Computed values

ScAlCl6 (space group R-3) | DFT (PBE) | cell volume per atom 23.2 Å³/atom
rhombohedral cadmium titanate | MACE-MPA-0+D3(BJ) (machine-learned potential) | cell volume per atom 12.0 Å³/atom; vs lab value: volume 11.85 Å³/atom (diffraction)
Al5InAs5P (space group Cm) | MACE-MPA-0+D3(BJ) (machine-learned potential) | cell volume per atom 23.1 Å³/atom
ordered Ga0.75Al0.25N (space group Pm) | PET-OMAD-S (machine-learned potential) | cell volume per atom 11.2 Å³/atom
Ti2TaWN2 (space group P4mm) | DFT (PBEsol) | cell volume per atom 12.0 Å³/atom
ScGaAl2O6 (space group P1) | MACE-MPA-0 (machine-learned potential) | cell volume per atom 11.0 Å³/atom
Ti2NiSn (space group Ama2) | DFT (PBE) | cell volume per atom 16.6 Å³/atom
ordered CdAs1.5P0.5 (space group C2) | PET-OMat-S+D3(BJ) (machine-learned potential) | cell volume per atom 24.1 Å³/atom
wurtzite magnesium oxide (space group P6_3mc) | DFT (PBE) | cell volume per atom 12.1 Å³/atom; vs lab value: MgO (Fm-3m): volume 9.33 Å³/atom (298 K, diffraction)
CdSnPAs (space group R3m) | DFT (PBEsol) | cell volume per atom 26.7 Å³/atom
lead metaantimonate (space group P-31m) | SevenNet-0 (machine-learned potential) | cell volume per atom 15.3 Å³/atom; vs lab value: volume 14.49 Å³/atom (diffraction)
strontium chloride (space group Pnnm) | r²SCAN+D3(BJ)-ATM | cell volume per atom 32.1 Å³/atom; vs lab value: SrCl2 (Fm-3m): volume 28.30 Å³/atom (diffraction)